GGA-PBEsol run on BaMnAu₂ in P4/mmm, (110) facet, 4.9 Å slab finished: work function = 2.73 eV
GGA-PBE run on LiGe in I4₁/a, (110) facet, 3.5 Å slab finished: work function = 3.50 eV
GGA-PBE run on CsLaNF in R3m, (11-20) facet, 7.7 Å slab finished: surface energy = 0.46 J/m²
r²SCAN run on TiO₂-II in Pbcn, (100) facet, 4.5 Å slab finished: theoretical band gap = 3.54 eV; vs observed: TiO2 (Pbcn): band gap 3.18 eV (powder, nanostructure, valence-loss EELS and UV-VIS diffuse reflectance)
GGA-PBEsol run on MgAgSb in I-4m2, neutral H interstitial, under +1.2% of biaxial strain in the (001) plane, 24-atom cell finished: density of states within about 0.4 eV of the Fermi level = 0.182 states/eV per atom
HSE run on Cd₆TeSSe₄ in Cm (remark: doubtful: it includes the strain energy of another functional's geometry) finished: energy of mixing from Cd3SSe2 and Cd3TeSe2 in the Cmc21 structure = 2.678 meV/atom
r²SCAN run on CrB-type CaSi in Cmcm, (001) facet, 7.7 Å slab (remark: doubtful: it includes the strain energy of another functional's geometry) finished: surface energy = 0.85 J/m²
HSE06@PBE run on ZnO, Oᵢ⁰ defect, cell size N_atoms = 36 finished: theoretical widest gap near the Fermi level = 2.273 eV, theoretical gap between filled and empty levels = 2.273 eV; vs observed: undoped ZnO (hexagonal, P63mc): band gap 3.3 eV
GGA-PBE run on spinel Ni₃S₄, V_S⁰ defect, 28-atom host supercell, Ni-rich regime (remark: doubtful: it includes the strain energy of another functional's geometry) finished: formation energy = 0.63 eV
PBE+U run on ScZnAlO4 in R3m, (11-20) surface, 8.0 Å film (remark: doubtful: it includes the strain energy of another functional's geometry) finished: surface energy = 1.07 J/m²
rVV10 run on Li₂AgSn in F-43m, Au_Ag defect, 1-in-8 replacement (remark: doubtful: it includes the strain energy of another functional's geometry) finished: substitution energy = -0.61 eV
r²SCAN run on ScAu2In in Fm-3m, (110) surface, 7.1 Å film finished: surface energy = 1.02 J/m²
GGA-PBEsol run on PdAuSn₈ in C222, (010) facet, 11.6 Å slab (remark: doubtful) finished: density of states within about 0.2 eV of the Fermi level = 0.452 states/eV per atom
PET-OMAD-S (machine-learned potential) run on PdPtCd4MgZn in Fmm2 finished: bulk modulus = 99 GPa
r²SCAN+rVV10 run on Sn3SiGe4 in P3m1, Mn substituting for Si, 1 in 4 finished: density of states within about 0.4 eV of the Fermi level = 0.132 states/eV per atom, spin polarisation near the Fermi level = 34.08 %, net spin moment of the cell = 3.364 μB, largest spin moment on one atom = 3.716 μB
PET-OMat-S+D3(BJ) (machine-learned potential) run on ScHF₂ in P4/mmm, Cuᵢ⁰ defect, relative to the pure elements, supercell of 32 atoms finished: formation energy = 1.57 eV
GGA-PBE run on Ba₅P₄ in Pnma, (100) facet, 8.3 Å slab (remark: doubtful: it includes the strain energy of another functional's geometry) finished: surface energy = 0.46 J/m²
PET-MAD-S 1.6 (machine-learned potential) run on Ge₃Si in P3m1 finished: volume = 22.1 Å³ per atom
r²SCAN run on LaYTaNbO₈ in C2 finished: energy of mixing from La2TaNbO8 and Y2TaNbO8 in the C2 structure = 12.75 meV/atom
LDA run on AgNiSn2 in P-3m1, (10-10) surface, 7.2 Å film finished: surface energy = 1.28 J/m²
r²SCAN run on W₂Se₃S, As_S defect in a sheet, 25% As substitution (remark: doubtful) finished: work function = 5.28 eV
HSE06@PBE run on ZrO2, (100) film, about 10 Å thick finished: theoretical band gap = 5.46 eV
SevenNet-l3i5 (machine-learned potential) run on Ti₃NbAl₂C₂ in P3m1 finished: formation energy = -0.73 eV per atom
SCAN run on Al₅P₄As in I-4, Alᵢ⁰ defect, relative to the pure elements, supercell of 40 atoms (remark: doubtful: it includes the strain energy of another functional's geometry) finished: formation energy = 4.37 eV